When unstrained LiBeP (P4/nmm) is measured, the volume is 13.15 Å³/atom (diffraction). PET-OMAD-S (machine-learned potential) gives LiBeP (No. 129) (+1% equibiaxial strain in (001)) a volume per atom of 13.0 Å3/atom.

MACE-MPA-0 (machine-learned potential) gives Hf₂Zr₃VN₆ (No. 5) (under uniaxial strain of +3% in the [010] direction) an E(ε) − E(0) of 9.277 meV/atom and a uniaxial tensile stress (negative in compression) of 8.490 GPa.

GGA-PBEsol predicts that Nb8CN7 (C2/m) (-0.5% uniaxial strain along [100]) has a volume per atom of 10.4 Å3/atom.

HSE predicts that Cs₄CrPtF₁₂ (No. 166) has a computed energy gap of 0.00 eV.

GGA-PBEsol gives SiGe (No. 194) (at the lattice parameters of SiSn) a bulk modulus of 25 GPa.

Experimentally, InP (F-43m) at ambient pressure has a volume of 25.41 Å³/atom (diffraction). MACE-MPA-0 (machine-learned potential) gives InP (No. 186) (pressure: 10 GPa) a volume per atom of 23.6 Å3/atom.

Experiment gives LiO (P63/mmc) a volume of 8.47 Å³/atom (diffraction). GGA-PBE predicts that LiO (No. 189) has a volume per atom of 8.4 Å3/atom.

SevenNet-l3i5 (machine-learned potential) gives beta-Li2SO4 (P21/c) (-2% uniaxial strain along [010]) an E(ε) − E(0) of 0.804 meV/atom and a uniaxial tensile stress (negative in compression) of -1.038 GPa.